Computed values

CsScS2 (R-3m), P_S by the study of a defect (r2SCAN+rVV10, against HSE06's band edges) → defect formation energy E_f (EF at midgap, most favorable chemical potentials) 1.46 eV
In2AsP (I-42d) by HSE06+D3 → volume per atom 26.0 Å^3/atom
Sr2CeO4(111) (Pbam) by r2SCAN meta-GGA → surface energy σ 0.90 J m-2
SrCa2CdO4 (R-3m) by r2SCAN meta-GGA → modulus of elasticity in shear 62 GPa, Young's modulus 157 GPa
RbAu2Sb2 (C2/m), (31-1) surface by r2SCAN+rVV10 → surface energy σ 0.48 J m-2
BaGaBi2 (Cmcm) by r2SCAN meta-GGA → volume per atom 34.9 Å^3/atom
Ru5Rh7 (Amm2) by r2SCAN+rVV10 → K0 318 GPa
La3IrO7 (Cmcm) by r2SCAN meta-GGA → particle elongation (Gibbs–Wulff construction) 1.05, flatness of the equilibrium crystal shape 1.06, proportion of the equilibrium particle surface occupied by the dominant facet type 36 %, Wulff-averaged surface energy 1.031 J m-2, nanoparticle formation energy (size 5 nm) -2.738 eV/atom, sphericity (Wulff construction) 0.92
NaPrTiO4 (P4/nmm) by r2SCAN meta-GGA → density ρ 5.03 g/cm³, energy above the lowest-energy combination of other phases -4 meV atom⁻¹
Mn3CoSi (P2_13) by r2SCAN meta-GGA → density ρ 6.76 g/cm³, energy above the lowest-energy combination of other phases 42 meV atom⁻¹, energy of cohesion 4.10 eV/atom, total DOS at the Fermi energy 0.50 per eV per atom
CuAu-ordered InGaSb2 by r2SCANh → calculated band gap Eg 0.47 eV; vs expt.: Ga0.5In0.5Sb (alloy, F-43m): band gap 0.43 eV
BaMnF4 (Cmc21), (010) surface by r2SCAN+U → ionisation energy 5.53 eV
CdGaSbS(11-20) (R3m) by band alignment (HSE06, as a correction to r2SCAN+rVV10) → HER driving force of conduction-band electrons at pH 7 from HSE06 0.02 eV, VBM offset below the O₂/H₂O redox level at pH 7 (HSE06) -0.28 eV, lesser of the H₂ and O₂ evolution margins in neutral water at the lowest-energy facet with the HSE06 hybrid functional -0.28 eV
defect chalcopyrite CdIn2Te4 (I-4), Vac_Te× by r2SCAN+rVV10 → vacancy-induced change in total magnetic moment 0.00 μ_B
KSnAs (P63mc) by r2SCAN meta-GGA → modulus of elasticity in shear 19 GPa, Young's modulus 46 GPa
Ca4Ta6O19(100) (I23) by band alignment (HSE06, as a correction to r2SCAN+rVV10) (remark: about 1.0 eV more on a face of like energy) → HSE06 electron injection barrier from rutile TiO2 at the most stable facet 0.66 eV
Sc4GeN3 (P6_3/mmc) by HSE06 hybrid DFT → calculated band gap Eg 0.00 eV
Al4SnO7 (Pmn2_1) by r2SCAN meta-GGA → volume per atom 13.5 Å^3/atom
BaSrNi2O6 (P-6m2), no spin by r2SCAN meta-GGA → volume per atom 12.6 Å^3/atom
beta-Ga2O3 by first-order quasi-harmonic phonons in HSE06 (with r2SCAN's k-mesh correction) → HSE06 equilibrium volume at 300 K with phonon contributions 10.63 Å^3/atom, fraction of the positive contribution to thermal expansion canceled by modes with negative Grüneisen parameters at 300 K (HSE06) 3 %; vs expt.: volume 10.44 Å³/atom (273 K, diffraction)
BiAsO4(100) (I4_1/amd) by r2SCAN meta-GGA → ionisation energy 7.62 eV
Hf2Ta2CN3 (C2/m), no spin by r2SCAN meta-GGA → calculated band gap Eg 0.00 eV
KCu4Se3(101) (P4/mmm) by r2SCAN meta-GGA → surface energy σ 0.29 J m-2
Ti7NbC8(100) (Fm-3m) by r2SCAN meta-GGA → surface energy σ 1.73 J m-2